Computed values

When AlCrN₅Sc₃ (space group #13) is calculated with r²SCAN, the cell volume per atom is 10.2 Å3/atom. When AsCoCuO₅ (space group #2) is calculated with r²SCAN+U+rVV10, the mass density is 5.89 g cm⁻³ and the energy relative to competing phases is 27 meV/atom. We ran r²SCAN+U on Sr3MnTc2O9 (space group C2/c) and found that its cell volume per atom is 12.2 Å3/atom. We ran r²SCAN on MgO₆RuY₂ (space group #14) and found that its highest magnetic moment on any atom is 1.13 μ_B, its magnetisation μ0M is 0.00 T and its energy of the lowest non-ferromagnetic order relative to the ferromagnetic state is -3.7 meV per magnetic atom. We ran r²SCAN on L21 Ru₂SiV and found that its calculated energy gap is 0.00 eV. When AgS₆Sb₂Ta (space group #4) is calculated with r²SCAN+rVV10, the mass density is 5.17 g cm⁻³, the energy relative to competing phases is 20 meV/atom and the atomisation energy per atom is 4.10 eV atom⁻¹. We ran r²SCAN on a (3 1 0)-oriented Co₃Si surface (space group #82) and found that its electron work function is 4.45 eV. We ran r²SCAN on AlB₂Ir₄Mn (space group #166) and found that its calculated energy gap is 0.00 eV. When AlLaMn₃N₄ (space group #25) is calculated with r²SCAN, the calculated energy gap is 0.00 eV. When MgZn2Ga2P4 (space group Cm) (no spin) is calculated with r²SCAN+rVV10, the calculated energy gap is 0.91 eV. When Cu₂NiS₅W (space group #63) is calculated with r²SCAN+rVV10, the highest magnetic moment on any atom is 1.28 μ_B, the magnetisation μ0M is 0.07 T, the Fermi-level spin polarization magnitude is 3 % and the energy of the lowest non-ferromagnetic order relative to the ferromagnetic state is -111 meV per magnetic atom. When BaKr2F6 (space group C2/m) is calculated with diffusion Monte Carlo on cohesion (with LDA's fixed nodes), the E_coh (DMC) is 2.05 eV atom⁻¹. We ran r²SCAN on SrLa2CuO5 (space group P4/mmm) and found that its calculated min. direct gap is 1.06 eV. We ran r²SCAN+U+rVV10 on Nb₂O₇V (space group #9) (remark: the magnetic order is undecided) and found that its magnetic moment per atom is 0.10 μB/atom. We ran r²SCAN on Sc2VON2 (space group Immm) and found that its cell volume per atom is 10.6 Å3/atom. When 3C-CSi is calculated with diffusion Monte Carlo on cohesion (with LDA's fixed nodes), the E_coh (DMC) is 6.48 eV atom⁻¹. Measurements on it find a cohesive energy of 6.15 eV per atom (zincblende). We ran r²SCAN+rVV10 on BBiMnY₂ (space group #3) (remark: the magnetic order is undecided) and found that its magnetic moment per atom is 0.22 μB/atom. We ran r²SCAN+U on InMnO₅Y (space group #62) and found that its highest magnetic moment on any atom is 2.64 μ_B, its magnetisation μ0M is 0.00 T and its energy of the lowest non-ferromagnetic order relative to the ferromagnetic state is -3 meV per magnetic atom. We ran r²SCAN+U on Zn2Ni2O5 (space group C2/m) and found that its mass density is 6.07 g cm⁻³. When a (0 1 0)-oriented CoP₃Si₂ surface (space group #44) (without spin polarization) is calculated with GGA-PBEsol, the electron work function is 5.33 eV. When SmFe10Si2 (space group Immm) is calculated with r²SCAN, the E_f is -0.17 eV atom⁻¹. When IrPTi (space group #216) is calculated with r²SCAN, the E_f is -1.06 eV atom⁻¹. We ran r²SCAN+rVV10 on SiS3 (space group Pmma) and found that its calculated energy gap is 0.00 eV. We ran r²SCAN on Co₃Pd₂V (space group #47) and found that its calculated energy gap is 0.00 eV. We ran r²SCAN+rVV10 on ClP₄S₂₄Sc₃Si₂Zr₃ (space group #1) and found that its cell volume per atom is 23.1 Å3/atom. We ran r²SCAN on B₂FeMnY (space group #119) and found that its E_f is -0.36 eV atom⁻¹. We ran r²SCAN+rVV10 on CoCr₂CuTe₆ (space group #115) and found that its mass density is 6.74 g cm⁻³, its energy relative to competing phases is 29 meV/atom, its atomisation energy per atom is 3.47 eV atom⁻¹ and its DOS(EF) is 0.36 per eV per atom. When Al₃CuLa (space group #107) is calculated with GGA-PBEsol, the mass density is 4.91 g cm⁻³ and the DOS(EF) is 0.28 per eV per atom. When rutile-type O₂Zr is calculated with HSE, the calculated min. direct gap is 5.23 eV. Measurements on O2Zr (monoclinic, P21/c) find a smallest direct gap of 5.3 eV (electron energy loss spectroscopy). We ran r²SCAN+U+rVV10 on Cu3FeGaRh3O9 (space group P3m1) and found that its G is 49 GPa and its tensile modulus is 136 GPa. When Ga₂MnSi₃ (space group #25) is calculated with r²SCAN, the E_f is -0.05 eV atom⁻¹. When CaIn₂O₂ (space group #8) is calculated with r²SCAN, the cell volume per atom is 17.5 Å3/atom.